B4AlSb3As2 [Imm2], +2.25% uniaxial strain along [001] by r²SCAN (remark: without LO-TO splitting) → top zone-centre optical mode 600 1/cm
In3AlP3Sb [Pmm2, No. 25], biaxial ε_∥ = +3%, (100) plane by GGA-PBEsol → lowest q = 0 optical phonon frequency ν_opt (minus sign if imaginary) 60.28 1/cm
NaH4WNS4 [I-4, No. 82] by HSE06+D3 → volumetric mass density 2.834 g/cc, mean NN distance 1.717 Å, lattice parameter along the a axis 7.803 Å, cell parameter along the c axis 6.798 Å, average nearest-neighbor distance at the 4-coordinate Na site 2.809 Å
Hf3TiBi2P2 [P3m1, No. 156] by PET-OMAD-S (machine-learned potential) → bulk elastic modulus 115 GPa
Li3Ti3Ir3Sn2Si [Imm2, No. 44] by AM05 → cell volume per atom 14 Å³ per atom
BaCaAuSb [F-43m, No. 216] by PBEsol+D3 → calculated electronic band gap 0.4 eV
Mg5CdZn4Sn2 [I4/mmm, No. 139] by r²SCAN (remark: without LO-TO splitting) → top zone-centre optical mode 247 1/cm
ZnSiAsP [I2_12_12_1, No. 24] by r²SCAN → lattice parameter along the a axis 5.468 Å, unit cell dimension b 5.506 Å, cell parameter along the c axis 10.70 Å, volumetric mass density 4.109 g/cc, mean NN distance 2.318 Å
LaPd4Zn [Cmmm] by GGA-PBEsol → Debye characteristic temperature from elastic data 287.2 K
TaRh2Ni [P4/mmm, No. 123] by GGA-PBEsol → C13 215.8 GPa, C33 408.5 GPa, C44 166.6 GPa, unscreened plasma energy averaged over polarisation directions 4.338 eV, intraband plasma frequency ω_p (E ∥ ab) 4.470 eV, c-axis unscreened plasma energy 4.060 eV
quaternary Heusler MnCoNiSn, biaxial ε_∥ = +1%, (001) plane by HISS → net spin moment 1.5 μB per atom; vs lab value: unstrained MnCoNiSn (F-43m): saturation moment per atom 1.2 μB (5 K, magnetisation isotherm to 50 kOe)
Mo4GeC2Sb [P-6m2, No. 187] by r²SCAN → volumetric mass density 8.903 g/cc, mean NN distance 2.295 Å, lattice parameter along the a axis 3.208 Å, cell parameter along the c axis 12.60 Å, average nearest-neighbor distance at the 3-coordinate Mo site 2.144 Å